Simulation summary

We ran LDA on ordered In0.8Ga0.2P0.2As0.8 [R3m] (+3% biaxial strain in the (0001) plane) (remark: doubtful: the gap is so narrow that the bands may be crossed or inverted) and found that its calculated E_gap is 0.1 eV.

We ran PBEsol on Cs2 F1 I3 V1 [Immm] (+2% uniaxial strain along [010]) and found that its net magnetization is 0.4 Bohr magnetons per atom.

We ran MACE-MPA-0 (machine-learned potential) on B3 Nb1 [R-3m] and found that its bulk modulus B0 is 210 GPa.

We ran MACE-MPA-0 (machine-learned potential) on As1 Pt1 Y1 [P63mc] (remark: without LO-TO splitting) and found that its top zone-centre optical mode is 207 cm⁻¹.

We ran HSE06 on In3 Ir1 La1 [I4mm] and found that its stiffness matrix element C33 is 109.0 GPa, its stiffness matrix element C44 is 27.09 GPa, its Poisson's ratio from the Hill-averaged bulk and shear moduli is 0.349, its longitudinal sound speed in the polycrystalline material is 3.513 km s⁻¹, its vt (polycrystal) is 1.692 km s⁻¹ and its elastic Debye temperature θD is 195.1 K.

We ran HSE06 on Ag1 Al1 Hf1 Pd1 [F-43m] (remark: without LO-TO splitting) and found that its top zone-centre optical mode is 222 cm⁻¹.

When VW2CN2 [Amm2] (on the lattice of NbW2CN2) is calculated with LAK, the density of states N(E) averaged over approximately EF ± 0.2 eV is 0.398 states/eV per atom.

When h-BN [P63/mmc] is calculated with r2SCAN+rVV10, the volume per atom is 9 Å^3/atom. In experiments on it, the volume is 9.04 Å³/atom (diffraction).